First-principles data

| formula | symmetry | theory | volume [Å³ per atom] | lab value |
|---|---|---|---|---|
| mercury(II) sulfide | #160 | r2SCAN | 26.2 | HgS (F-43m): volume = 25.05 Å³/atom (diffraction) |
| AsCdGdO | #129 | PET-OMat-S (machine-learned potential) | 19.8 | - |